| formula | space group | system | theory | result | lab value |
|---|---|---|---|---|---|
| Mn2AlB2 MAB phase | Cmmm | +1.2% uniaxial strain along [100] | DFT-PBE | DOS within ~0.2 eV of EF 0.513 states/eV per atom; spin polarization near EF 28.82 %; max. atomic spin moment ms 0.403 μB; elastic strain energy 1.380 meV atom⁻¹; uniaxial stress (+ tensile, − compressive) 4.258 GPa | unstrained Mn2AlB2 (Cmmm): ordered moment = 0.71 μB (for Mn, 1.6 K, neutron powder diffraction) |
| GeSi4C4Sn | P3m1, no. 156 | (11-20) plane strained biaxially by +1.6% | GFN1-xTB (tight binding) | DOS within ~0.2 eV of EF 0.106 states/eV per atom; elastic strain energy 7.247 meV atom⁻¹; average of the two in-plane principal stresses (tension taken as positive) 5.158 GPa | - |
| VSnS4 | - | sheet, in-plane uniaxial ε = +2%, ⊥ shortest lattice translation, other dimensions kept constant | DFT-PBEsol | DOS within ~0.2 eV of EF 0.437 states/eV per atom; spin polarization near EF 50.65 %; max. atomic spin moment ms 0.691 μB; elastic strain energy 3.241 meV atom⁻¹; σ2D (uniaxial, tensile positive) 1.483 N/m | - |
| NiSi2 | Fm-3m, no. 225 | -3% uniaxial deformation along [001], cell otherwise fixed | DFT-PBEsol | DOS within ~0.2 eV of EF 0.291 states/eV per atom; average band velocity magnitude at EF 6.341 10⁵ m/s; elastic strain energy 7.575 meV atom⁻¹; uniaxial stress (+ tensile, − compressive) -6.660 GPa | - |